Computed values

LDA predicts that trigonal MgCd2ZnS4 (space group P3m1, No. 156) (+1.6% uniaxial strain along [11-20]) has a m_h* (harmonic average over directions) of 0.449 m_0.

MACE-MPA-0 (machine-learned potential) predicts that trigonal W3MoB8 (space group P3m1, No. 156) has an elastic stiffness constant C44 of 167.3 GPa.

PW91 predicts that cubic PdFe (space group Pm-3m, No. 221) (at 7.5 GPa) has an electronic DOS in a window of about ±0.2 eV centered on the Fermi energy of 1.346 states/eV per atom, a spin polarization ratio near the Fermi energy of -84.81 % and a largest local spin magnetic moment μ_spin of 3.041 μB. Experiment gives PdFe (CuAu type, P4/mmm) at ambient pressure an ordered moment of 2.9 μB (for Fe, ordered state).

LDA gives SbB3N4 (space group Imm2) (on the lattice of AlB3N4) an electronic DOS in a window of about ±0.2 eV centered on the Fermi energy of 0.366 states/eV per atom.

PBEsol gives orthorhombic Co3GeSi2 (space group Cmmm, No. 65) (+2% biaxial strain in the (010) plane) a unit-cell parameter a of 4.066 angstrom, a b of 11.75 angstrom, a unit cell dimension c of 2.816 angstrom, a mass density of 7.546 g/cm3, a nearest-neighbor distance averaged over all atoms of 2.382 angstrom and a minimum first-shell distance around Si of 2.351 angstrom.

PBEsol gives rhombohedral Li8HfO6 (space group R-3, No. 148) a mean atomic volume of 8.7 Å3/atom.

PBEsol gives cubic barium iridium trioxide (BaIrO3) (space group Pm-3m, No. 221) (remark: doubtful) a magnetic moment of 0.00 μ_B/atom. Experiment gives BaIrO3 (9-layer polytype, C2/m) a saturation moment per atom of 0.006 μB (5 K, magnetisation).

WC predicts that trigonal TiMoN2 (space group P-3m1, No. 164) (on the lattice of HfMoN2) (remark: doubtful) has an average Fermi velocity of 3.163 10⁵ m/s.